Calculated properties

Crystal & Symmetry & System & Functional & Remark & Result & experiment \\
\hline
HgMgSeTe & P3m1 & - & SevenNet-0 (machine-learned potential) & - & C$_{44}$ 10.57 GPa; Poisson's ratio (Hill) 0.370; longitudinal wave velocity of the polycrystalline aggregate 3.059 km/s; S-wave velocity of the polycrystalline material 1.388 km/s; θ$_D$ from the mean sound velocity 146.4 K & - \\
Nb3Al2Mo4 & P-3m1 & -3% uniaxial strain along [1-100] & PET-MAD-S 1.6 (machine-learned potential) & - & energy relative to the unstrained structure 10.07 meV atom⁻¹; longitudinal stress in uniaxial tension (+) or compression (−) -6.707 GPa & - \\
orthorhombic WMoC & Pca2$_1$, No. 29 & under uniaxial strain of -1.6% in the [001] direction & r²SCAN & - & V/N 12 Å^3/atom & - \\
monoclinic Cs$_2$CoSeSF & Cm, No. 8 & under uniaxial strain of -1% in the [11$\bar{2}$0] direction & PBEsol & doubtful: it relaxed to a cell whose proportions differ from the given one's by over 8% & calculated minimum vertical band gap 0.842 eV & - \\
WMoRu2 & P4/mmm & - & MS2 & - & V/N 15 Å^3/atom & - \\
orthorhombic SnTe & Pnma, No. 62 & - & r2SCAN+rVV10 & - & lattice parameter along the a axis 12.26 Å; b lattice parameter 4.426 Å; cell length c 4.777 Å; ρ 6.315 g/cc; nearest-neighbor distance averaged over all atoms 2.952 Å; d$_{min}$(Sn–first shell) 2.952 Å & SnTe (cubic, Fm-3m): density = 6.45 g/cm³ \\
trigonal ZrSnS$_2$Se$_2$ & P3m1, No. 156 & - & r2SCAN+D3(BJ) & - & V/N 24 Å^3/atom & - \\
rhombohedral NaBe$_4$Sb$_3$ & R$\bar{3}$m, No. 166 & - & HSE06 & doubtful: it includes the strain energy of another functional's geometry & ΔH$_f$ 0.1 eV atom⁻¹ & - \\
Hf2Mo2TiO10 & R3m & - & MS1 & doubtful: it includes the strain energy of another functional's geometry & ΔH$_f$ -2.7 eV atom⁻¹ & - \\
orthorhombic ScRh$_4$Al$_3$ & Pmmm, No. 47 & constrained to the ScRh$_4$Ga$_3$ lattice & PBEsol & - & calculated E$_g$ 0.0 eV & - \\
orthorhombic Sc$_4$P$_2$SbAsO$_{16}$ & Immm, No. 71 & - & r²SCAN & - & median optical transition energy 9.294 eV & - \\
trigonal Cd$_3$Ga$_3$Si$_2$SbO$_{14}$ & P321, No. 150 & - & HSE06 & - & calculated minimum vertical band gap 4.057 eV; median optical transition energy 11.81 eV & - \\
tetragonal Sn$_2$GeSiO$_8$ & I$\bar{4}$, No. 82 & - & r²SCAN & - & V/N 10 Å^3/atom & - \\
orthorhombic Nb$_3$Mo$_2$Cu & Cmmm, No. 65 & - & MACE-MPA-0 (machine-learned potential) & - & Hill-averaged shear modulus G$_H$ 58.39 GPa; isotropic Young's modulus in the Voigt–Reuss–Hill (VRH) scheme 158.7 GPa; Poisson's ratio (Hill) 0.359; longitudinal wave velocity of the polycrystalline aggregate 5.420 km/s; S-wave velocity of the polycrystalline material 2.543 km/s; θ$_D$ from the mean sound velocity 335.6 K & - \\
orthorhombic Ba$_3$SiSe & Imma, No. 74 & - & SG4 & - & incompressibility 26 GPa & - \\
orthorhombic PbZn$_3$SSe$_3$ & Pmm2, No. 25 & under uniaxial strain of +1.5% in the [010] direction & PET-MAD-S 1.6 (machine-learned potential) & - & V/N 25 Å^3/atom & - \\
FePt3 & R-3m & - & MACE-MPA-0 (machine-learned potential) & - & V/N 15 Å^3/atom & FePt3 (Pm-3m): volume = 14.42 Å³/atom (diffraction) \\
tetragonal Zr$_4$RhCo$_3$ & P4/mmm, No. 123 & - & MACE-MPA-0 (machine-learned potential) & - & incompressibility 132 GPa & - \\
orthorhombic Ca$_2$GeAs$_2$ & Cmc2$_1$, No. 36 & - & r²SCAN & - & V/N 24 Å^3/atom & - \\
tetragonal BaLaSn$_2$O$_6$ & P4/mmm, No. 123 & - & PET-OMat-S (machine-learned potential) & - & lowest zone-centre optic mode frequency (negative when imaginary) -107.4 1/cm & - \\
zinc-blende InSb & F-43m & -1.6% biaxial strain in the (110) plane & PET-MAD-S 1.6 (machine-learned potential) & - & energy relative to the unstrained structure 4.669 meV atom⁻¹; mean in-plane normal stress in the tension-positive convention -1.369 GPa & - \\
orthorhombic Cu$_2$MnTiS$_4$ & Fmm2, No. 42 & - & HISS & - & highest spin moment of any atom 4.515 μB & - \\
tetragonal CsRbIrCl$_4$Br$_2$ & I$\bar{4}$m2, No. 119 & (001) biaxial strain, ε = +1.2% & optB88-vdW & doubtful: the smearing may have much effect on the result & net spin moment 0.0 μB/atom & - \\
tetragonal Fe$_2$ZnAl & I4/mmm, No. 139 & non-spin-polarized & HSE06 & - & N(E) within ~0.4 eV of E$_F$ 0.536 states/eV per atom & - \\
hexagonal Hf$_3$CdC$_2$ & P6$_3$/mmc, No. 194 & - & r²SCAN & - & lattice parameter along the a axis 3.289 Å; cell length c 20.27 Å; ρ 11.75 g/cc; nearest-neighbor distance averaged over all atoms 2.401 Å; d$_{min}$(Hf–first shell) 2.225 Å; longest Hf bond length in the first coordination shell 2.352 Å & - \\
W2CoIrSi2 & R-3m & on the lattice of W2CoNiSi2 & HSE06 & - & calculated E$_g$ 0.0 eV & - \\
tetragonal Mo$_2$CrNiN & P4/mmm, No. 123 & - & MACE-MPA-0 (machine-learned potential) & - & Hill-averaged shear modulus G$_H$ 77.69 GPa; isotropic Young's modulus in the Voigt–Reuss–Hill (VRH) scheme 211.7 GPa; C$_{11}$ 502.7 GPa; C$_{12}$ 158.2 GPa; C$_{13}$ 155.0 GPa; C$_{33}$ 382.5 GPa & - \\
kesterite Cu$_2$ZnSnSe$_4$ & - & under uniaxial strain of -3% in the [100] direction & PBEsol & - & calculated E$_g$ 0.0 eV & unstrained Cu2ZnSnSe4 (kesterite, I-4): band gap = 1.0 eV (approximate value) \\
Pt3PdSe8 & P2/m & - & rev-vdW-DF2 & - & V/N 23 Å^3/atom & - \\
YVSe4 & I41/a & - & HSE06 & - & ΔH$_f$ -1.1 eV atom⁻¹ & - \\
B2NP & Pmn21 & - & PET-OMAD-S (machine-learned potential) & - & θ$_D$ from the mean sound velocity 1204 K & - \\
wurtzite AlP & - & -2.25% biaxial (0001) strain at constant perpendicular cell length & PBEsol & - & directionally averaged hole effective mass (harmonic mean) 0.443 mₑ; energy relative to the unstrained structure 14.43 meV atom⁻¹; mean in-plane normal stress in the tension-positive convention -5.240 GPa & - \\